First-principles data

| formula | space group | system | theory | result | lab value |
|---|---|---|---|---|---|
| Al2GeO5 | C2/c | - | TASK | theoretical E$_g$,dir^TASK − E$_g$,fund^TASK 0.03 eV | - |
| ordered ZnGa$_{0.5}$Al$_{1.5}$ | P$\bar{3}$m1, trigonal | - | r²SCAN | net magnetization 0.0 μB per atom | - |
| copper thiogallate (CuGaS$_2$) | Pna2$_1$, orthorhombic | - | r²SCAN | bulk modulus K 85 GPa | CuGaS2 (chalcopyrite, I-42d): bulk modulus = 94 GPa |
| Ra$_3$Pd$_2$S | Cmmm, orthorhombic | - | r²SCAN | bulk modulus K 31 GPa | - |
| cubic Laves phase CaAl$_2$ | - | - | r²SCAN | formation energy -0.4 eV/atom | formation enthalpy = -100 kJ/mol |
| Tl$_3$VSe$_4$ | I$\bar{4}$3m, cubic | - | r²SCAN | modulus of rigidity (G) 8 GPa; tensile modulus 21 GPa | - |
| CuCdAuSiTe$_4$ | Pc, monoclinic | - | r²SCAN+rVV10 | r2SCAN phonon thermal conductivity in the a direction at room temperature from Boltzmann transport theory 0.51 W/m·K; lattice thermal cond. κ$_{latt}$ ∥ b (T = 300 K, r2SCAN, Boltzmann eq.) 0.37 W/m·K; lattice thermal conductivity along [001] at room temperature obtained by solving the BTE with r2SCAN force constants 0.37 W/m·K; phonon MFP at 50% of cumulative κ$_L$ at room temperature from the Boltzmann transport equation with r2SCAN 8.1 nm; four-phonon scattering fraction for heat-carrying modes at room temperature from the Boltzmann transport equation with r2SCAN 29.0 %; maximum directional lattice thermal conductivity at room temperature from the Boltzmann transport equation with r2SCAN 0.51 W/m·K | - |
| Rb$_4$KTlCd$_2$Ga$_2$Se$_8$ | P1, triclinic | - | HSE06 | formation energy -1.0 eV/atom | - |
| Ge4Te3Se | R3m | - | r²SCAN+rVV10 | modulus of rigidity (G) 26 GPa; tensile modulus 64 GPa | - |
| AgScTe$_2$ (10$\bar{1}$4) surface | R$\bar{3}$m, rhombohedral | - | r²SCAN | IP 5.0 eV | - |
| K7CaSc(CN2)6 | R3m | - | r²SCAN | theoretical bandgap energy 3.7 eV | - |
| MgHg$_2$Cd$_2$Se$_5$ | I$\bar{4}$m2, tetragonal | - | r²SCAN+rVV10 | bulk modulus K 53 GPa | - |
| chalcopyrite MgSnAs2 | I-42d | - | r²SCAN+rVV10 | modulus of rigidity (G) 25 GPa; tensile modulus 64 GPa | - |
| Zn4SiO6 | P3 | carriers: electrons | a model fitted to full electron-phonon transport (PBEsol, on bands fitted to HSE06's) | peak directionally averaged thermoelectric power factor for electrons, predicted by a model fit to full matrix elements 2.3 μW/(cm K²) | - |
| BiTe$_4$I | P3m1, trigonal | - | HSE06 | theoretical minimum direct energy gap 1.14 eV | - |
| Ga$_2$SbSe$_2$ | R$\bar{3}$m, rhombohedral | - | r²SCAN+rVV10 | formation energy -0.5 eV/atom | - |
| La$_2$Si$_7$C$_5$N$_4$F$_2$ | Cmc2$_1$, orthorhombic | - | HSE06 | theoretical minimum direct energy gap 2.90 eV | - |
| RbMoSbO6 | P41 | - | r²SCAN | net magnetization 0.0 μB per atom | - |
| InO | I4/mmm | gap: HSE06, wavelength: 248, period: 100, width: 30, height: 150 | r²SCAN with the gap of HSE06, with independent particles | 248 nm refractive index (RI) of the film 2.45; film extinction coefficient at 248 nm 1.34 | - |
| Co2Pt3O8 | P4332 | - | r²SCAN | net magnetization 0.0 μB per atom | - |
| Sr$_3$CaB$_8$O$_{16}$ (010) surface | Pba2, orthorhombic | - | r²SCAN | surface energy γ 0.4 J m-2 | - |
| CsCu3O2 | P-3m1 | (0001) surface | r²SCAN+U | IP 2.6 eV | - |
| L12 Cu3Au | Pm-3m | - | r²SCAN | V/N 13 A^3/atom | volume = 13.08 Å³/atom (diffraction) |
| RaNiO$_3$ | Imma, orthorhombic | - | HSE06 | theoretical minimum direct energy gap 3.35 eV; density ρ 6.99 g/cm³; formation energy ΔE$_{cp}$ relative to the most competing phases 110 meV atom⁻¹ | - |